Simulation summary

Crystal, Space group, Theory, Ce(III) luminescence Stokes shift (est.) [eV], Estimated FWHM of each of the two Ce³⁺ emission bands at 300 K [meV]
tristrontium aluminate, "R3̄, rhombohedral", an estimate of Ce³⁺'s light (r2SCAN+U ΔSCF and a learned potential's force constants), 0.38, 245
CaGeF₆, "R3̄, rhombohedral", an estimate of Ce³⁺'s light (r2SCAN+U ΔSCF and a learned potential's force constants), 0.15, 160
CaSc2O4, Pnma, an estimate of Ce³⁺'s light (PBEsol ΔSCF and a learned potential's force constants), 0.41, 260
lanthanum copper oxysulfide, "P4/nmm, tetragonal", an estimate of Ce³⁺'s light (r2SCAN+U ΔSCF and a learned potential's force constants), 0.32, 233
yttrium fluoroselenide, "P6₃/mmc, hexagonal", an estimate of Ce³⁺'s light (PBEsol ΔSCF and a learned potential's force constants), 0.26, 195
Li2SrSnS4, I-42m, an estimate of Ce³⁺'s light (r2SCAN+U ΔSCF and a learned potential's force constants), 0.10, 122
barium hexafluorosilicate, "R3̄m, rhombohedral", an estimate of Ce³⁺'s light (r2SCAN+U ΔSCF and a learned potential's force constants), 0.38, 239
Gd₂Si₄CN₆, "P2₁/c, monoclinic", an estimate of Ce³⁺'s light (PBEsol ΔSCF and a learned potential's force constants), 0.24, 207
Sr3SiO5, P4/ncc, an estimate of Ce³⁺'s light (r2SCAN+U ΔSCF and a learned potential's force constants), 0.36, 245
GdHBrF, "R3̄m, rhombohedral", an estimate of Ce³⁺'s light (PBEsol ΔSCF and a learned potential's force constants), 0.37, 303
LiGdO₂, "Pnma, orthorhombic", an estimate of Ce³⁺'s light (PBEsol ΔSCF and a learned potential's force constants), 0.27, 224
BaBe₂Si₂O₇, "Pmn2₁, orthorhombic", an estimate of Ce³⁺'s light (r2SCAN+U ΔSCF and a learned potential's force constants), 0.13, 152
BaGa₂I₆, "R3, rhombohedral", an estimate of Ce³⁺'s light (PBEsol ΔSCF and a learned potential's force constants), 0.37, 232
GdB₂O₄(OH), "P2₁/c, monoclinic", an estimate of Ce³⁺'s light (r2SCAN+U ΔSCF and a learned potential's force constants), 0.20, 188
NaGdO₂, "R3̄m, rhombohedral", an estimate of Ce³⁺'s light (PBEsol ΔSCF and a learned potential's force constants), 0.14, 161
sodium yttrium pyrophosphate, "P2₁, monoclinic", an estimate of Ce³⁺'s light (r2SCAN+U ΔSCF and a learned potential's force constants), 0.25, 203